First-principles data

Within HSE06, Cu1 Ge2 Mn1 Sr1 [#119] (uniaxially strained by +1% along [001]) (remark: doubtful) is found to have an average volume per atom of 20.1 Å^3/atom.

Within r2SCAN, Ac1 H1 O1 [#166] is found to have a B0 of 79 GPa.

Ag2 Al6 Mo1 Ni1 [#38] was studied in HSE06, where its average DOS within approximately ±0.2 eV of the Fermi level equals 0.186 states/eV per atom.

Cr1 F6 Hf1 [#139] (at 6 gigapascals) was studied in N12, where its maximum spin magnetic moment on a single atom equals 3.658 Bohr magnetons.

Br3 Rb1 Ti1 [#194] (-0.8% isotropic strain within the (112̄0) plane) was studied in PET-OMat-S (machine-learned potential), where its average volume per atom equals 31.2 Å^3/atom.

Within PET-MAD-S 1.6 (machine-learned potential), Ag9 N1 Te3 [#221] is found to have a GH of 9.63 GPa, a Hill Young's modulus EH of 27.48 GPa, a second-order elastic constant C11 of 69.20 GPa, a second-order elastic constant C12 of 59.12 GPa, a second-order elastic constant C44 of 14.84 GPa and a ν (Hill average) of 0.427.

Mn2ZnC [R-3m] was studied in PBEsol+SOC, where its average DOS within approximately ±0.2 eV of the Fermi level equals 0.598 states/eV per atom, its maximum spin magnetic moment on a single atom equals 2.223 Bohr magnetons and its largest orbital moment magnitude on any atom equals 0.023 Bohr magnetons.

Within r2SCAN, lanthanum gallate [#74] is found to have a B0 of 186 GPa. As measured, LaGaO3 (Pnma) has a bulk modulus of 172 GPa (isothermal equation of state from diffraction to 2.2 GPa).